Simulation summary

Compound & Space group & Case & Functional & Remark & Result & measured \\
\hline
Zn₃SSeTe & No. 156 & neutral Zn on the Te site (Zn_Te), 24-atom supercell & PBEsol & - & calculated largest energy gap near the Fermi level 0.613 eV; calculated energy gap between occupied and unoccupied states 0.040 eV & - \\
CaMgO2 & P4/mmm & - & PBE & - & volume per atom 12.1 Å3/atom & - \\
Al & Fm-3m & - & LDA & - & volume per atom 15.8 Å3/atom & volume = 16.60 Å³/atom (diffraction) \\
Sb$_{4}$Ga$_{2}$Se$_{6}$Te$_{3}$ & Cm, #8 & 2D sheet, 1 monolayer & PBE+D3(BJ) & doubtful & ionization energy 4.74 eV & - \\
Ga$_{3}$AlP$_{4}$ & Pmm2, #25 & - & PBEsol & - & cell length a 3.851 Å; b 7.707 Å; cell parameter along the c axis 5.439 Å & - \\
Al$_{2}$Ir & P4/mmm, #123 & nickel substituting for iridium (Ni$_{\mathrm{Ir}}$), 1 out of 8 & PBE & - & density of states within about 0.4 eV of the Fermi energy 0.349 states/eV per atom & - \\
Al2AsSb & R3m & (11-20) surface, 4.2 Å film & LDA & - & conduction band minimum below the vacuum level 3.73 eV & - \\
SnGeS$_{2}$ & Pmc2$_{1}$, #26 & 2D sheet, 5 layers thick & rev-vdW-DF2 & doubtful & ionization energy 3.51 eV & - \\
PdNiBi$_{2}$ & P$\bar{3}$m1, #164 & (11$\bar{2}$0) facet, film 6.4 angstroms in thickness & PBEsol & - & surface energy per unit area 1.05 J/m² & - \\
Al4P3As & Amm2 & - & MACE-MPA-0 (machine-learned potential) & - & transverse sound velocity v$_{t}$ of the polycrystalline aggregate 3.969 km/s; elastic Debye temperature θ$_{D}$ 476.7 K & - \\
ZrNb$_{2}$ & Fmmm, #69 & (010) facet, film 4.9 angstroms in thickness & PBE & - & E$_{vac}$ − E$_{F}$ 4.34 eV & - \\
Al$_{2}$InGaTeSe$_{3}$ & - & tin substituting for aluminum (Sn$_{\mathrm{Al}}$) (next to 1 Ga and 3 Se) in a sheet, 1 out of 8 & r2SCAN+rVV10 & doubtful & E$_{vac}$ − E$_{F}$ 4.60 eV & - \\
orthorhombic calcium dichloride & Pnnm, #58 & (001) facet, film 4.1 angstroms in thickness & PBEsol & - & conduction band minimum below the vacuum level 2.33 eV & - \\
Zr$_{4}$Co$_{4}$BiSb$_{3}$ & P$\bar{4}$3m, #215 & - & PET-OMat-S (machine-learned potential) & - & shear modulus (VRH average) 77.81 GPa; aggregate Young's modulus Y (VRH) 191.0 GPa; highest Gamma-point phonon wavenumber of the calculated cell 247.2 1/cm; excess enthalpy over a mechanical mixture of F$\bar{4}$3m ZrCoBi and F$\bar{4}$3m ZrCoSb 3.977 meV/atom; Poisson's ratio ν$_{H}$ in the Hill approximation 0.227; polycrystalline longitudinal sound velocity 5.100 km/s & - \\
InGa3As2Sb2 & P3m1 & (11-20) surface, 4.3 Å film & PBEsol & doubtful: it includes the strain energy of another functional's geometry & surface energy per unit area 0.42 J/m² & - \\
Zr2RuC & P63/mmc & neutral Ru interstitial, 32-atom cell & r2SCAN & doubtful: the cell's symmetry or starting geometry may have kept it from a lower structure & displacement d$_{max}$ of the most displaced host atom 0.432 Å & - \\